Computed values

Within BLYP, Ru2TiSi in Fm-3m, No. 225 is found to have an average volume per atom of 14.0 A^3/atom.

Tl3TaS4 in I-43m was studied in vdW-DF3-opt2, where its average volume per atom equals 28.1 A^3/atom. In the lab, Tl3TaS4 (I-43m) shows a volume of 28.20 Å³/atom (diffraction).

Within MS2, Na2IrO3 in C2/m, No. 12 is found to have an average volume per atom of 11.2 A^3/atom.

sillenite-type Bi12GeO20 was studied in HSEsol, where its average volume per atom equals 15.5 A^3/atom. In experiments on it, the volume is 15.82 Å³/atom (diffraction).

Within MS2, Mo5Ge3 in P6_3/mcm, No. 193 is found to have an average volume per atom of 15.0 A^3/atom.

antifluorite Be2B was studied in B3LYP, where its average volume per atom equals 7.9 A^3/atom. Measurements on it find a volume of 8.49 Å³/atom (diffraction).

Within PET-MAD (a learned potential that was trained on r2SCAN), at its own relaxed structure and not DFT's, H4B2O4 in P2_1/c, No. 14 is found to have an average volume per atom of 8.9 A^3/atom. Experimentally, it has a volume of 8.98 Å³/atom (273 K, diffraction).

C14 TaMn2 was studied in PBE0, where its average volume per atom equals 16.0 A^3/atom. In experiments on TaMn2 (P63/mmc), the volume is 13.26 Å³/atom (diffraction).